{"compound": "thiospinel NiCo2S4", "method": "WC", "electronic density of states near the Fermi level (within about 0.4 eV) [states/eV per atom]": 0.568}
{"compound": "chalcopyrite CuAlS2", "space_group": "I-42d", "system": "-2% uniaxial strain along [001]", "method": "GLLB-SC", "calculated lowest direct bandgap [eV]": 3.627, "measured": "unstrained CuAlS2 (chalcopyrite, I-42d): band gap 3.49 eV (300 K, direct, electroreflectance)"}
{"compound": "cubic SrRuO3", "space_group": "#221", "method": "r2SCAN meta-GGA", "spin polarization near the Fermi level [%]": -65.97}
{"compound": "spinel ZnIn2O4", "method": "r2SCAN meta-GGA", "calculated band gap Eg [eV]": 1.9}
{"compound": "Mg2SSe", "space_group": "#156", "method": "HSE06@PBE", "calculated lowest direct bandgap [eV]": 3.671}
{"compound": "WC-type TaAs", "system": "(0001) in-plane biaxial strain of +3%, no out-of-plane cell relaxation", "method": "optB88-vdW", "lowest ω_opt(Γ) (< 0 if imaginary) [1/cm]": 206.8}
{"compound": "NaHg2", "space_group": "#191", "method": "rVV10", "electronic density of states near the Fermi level (within about 0.2 eV) [states/eV per atom]": 0.367}
{"compound": "monoclinic InSe", "method": "vdW-DF-cx", "lowest ω_opt(Γ) (< 0 if imaginary) [1/cm]": 48.95}
{"compound": "Ta2O5", "space_group": "Pmmn", "system": "-1% biaxial strain in the (100) plane", "method": "GGA-PBE", "remark": "doubtful: the cell's symmetry or starting geometry may have kept it from a lower structure", "mean atomic volume [Å³/atom]": 14, "measured": "unstrained Ta2O5 (Pmmm): volume 12.73 Å³/atom (diffraction)"}
{"compound": "Ba2TiRuO6", "space_group": "#123", "method": "DFT-LDA", "incompressibility [GPa]": 204}
{"compound": "InAlO3", "space_group": "R32", "method": "PBE+D3", "calculated band gap Eg [eV]": 2.5}
{"compound": "TlInN2", "space_group": "#8", "system": "+4.5% shear, axes [001] and [010]", "method": "GGA-PBEsol", "mean NN distance [Å]": 2.172, "smallest first-neighbour distance of nitrogen [Å]": 2.148, "distance from N to its farthest first-shell neighbor [Å]": 2.245}